First-principles data

* Sn₅Ba₃ (Cmcm, #63), +3% biaxial strain in the (001) plane: PBEsol+D3 strain-induced change in total energy 13.07 meV per atom, average in-plane stress (σ_xx + σ_yy)/2 (tensile > 0) 1.972 GPa
* SnSc₂Sb (Cmcm, #63): r²SCAN-L enthalpy of formation -0.8 eV per atom
* CdClI (C2/m, #12): r²SCAN+D3(BJ) V/N 31 A^3/atom
* HfCu₂Cs₂Se₄ (P2, #3), C222 order with 50% unlike pairs: MACE-MPA-0+D3(BJ) (machine-learned potential) total energy with respect to the C222 configuration with 100% unlike-atom pairs 49.22 meV per atom
* Co₈Ge (I4/mmm, #139): GGA-PBEsol enthalpy of formation 0.0 eV per atom
* CuPN2 (I-42d), -1.2% biaxial strain in the (001) plane: PET-MAD-S 1.6 (machine-learned potential) strain-induced change in total energy 2.493 meV per atom, average in-plane stress (σ_xx + σ_yy)/2 (tensile > 0) -3.496 GPa
* Zn₅MgSe₂Te₄ (P3m1, #156), +1.5% uniaxial strain along [1-100]: HSE computed min. direct gap 1.619 eV, strain-induced change in total energy 1.070 meV per atom, axial stress under uniaxial loading (tensile positive) 0.897 GPa
* C4H10N4Se2 (P21/c): r²SCAN+D3(BJ)-ATM V/N 11 A^3/atom
* V2ZrTiSi4 (Pm): r²SCAN theoretical density 4.998 g/cc, average nearest-neighbor distance 2.467 Å, cell length a 4.976 Å, lattice constant b 3.666 Å, unit-cell edge length c 6.436 Å, β angle of the conventional unit cell 90.79 degrees
* inverse Heusler CoMn₂Ge: GGA-PBEsol (remark: doubtful) magnetization M 0.8 Bohr magnetons per atom [measured: saturation moment per atom 0.7475 μB (polycrystal, 5 K, SQUID)]
* In₂P₂SnO₈ (P3̄, #147): r²SCAN computed min. direct gap 3.226 eV
* AgNiIn2 (P3m1): rSCAN (remark: doubtful) mean carrier speed at the Fermi energy 6.049 10⁵ m/s
* Ni₂Zr₂GeSb (I4̄2d, #122): WC density of states N(E) averaged over approximately E_F ± 0.4 eV 0.405 states/eV per atom
* AlSe₂ (P1̄, #2), on the lattice of AlS2: r²SCAN+D3(BJ) Voigt–Reuss–Hill shear modulus 18.21 GPa, Young's modulus E in the Hill approximation 48.67 GPa, Poisson's ratio ν_H in the Hill approximation 0.336
* Al₂NiCo₂Ru (P3m1, #156), at 7.5 GPa: GGA-PBEsol density of states N(E) averaged over approximately E_F ± 0.2 eV 0.834 states/eV per atom, spin polarization near the Fermi level 11.48 %, largest atomic spin magnetic moment 0.639 Bohr magnetons
* Sc₂Sr₄C (I4₁/amd, #141), at 4.5 GPa: TASK density of states N(E) averaged over approximately E_F ± 0.4 eV 1.512 states/eV per atom
* C₄H₆N₄O₃S₂ (P1̄, #2), at 1 GPa: HSE06+D3 d_max from H to its first coordination shell 1.093 Å, ΔV/V_0 -5.756 %
* beta-tungstia (Pbcn, #60), -1% biaxial strain in the (001) plane: r²SCAN+rVV10+SOC average in-plane stress (σ_xx + σ_yy)/2 (tensile > 0) -1.067 GPa
* Cu6TaVTe8 (P-4m2): r²SCAN reciprocal of the direction-averaged inverse hole effective mass 0.429 mₑ
* Y₃Sb₂Se (Immm, #71): HSE12s+SOC density of states N(E) averaged over approximately E_F ± 0.2 eV 0.246 states/eV per atom
* Ga₂Zn₃CdAg₂S₈ (P1, #1), at 8 GPa: PET-OMAD-S (machine-learned potential) V/N 19 A^3/atom
* TiSOCl6 (P-1), -2% biaxial strain in the (001) plane: SOGGA11 reciprocal of the direction-averaged inverse hole effective mass 2.889 mₑ
* Al₃In₂PAs₄ (Imm2, #44), +2% biaxial strain in the (001) plane: GGA-PBEsol (remark: without LO-TO splitting) top zone-centre optical mode 379 1/cm
* Ce₂N₂Cl₅ (Cmmm, #65): HSE (remark: doubtful: it includes the strain energy of another functional's geometry) enthalpy of formation -1.0 eV per atom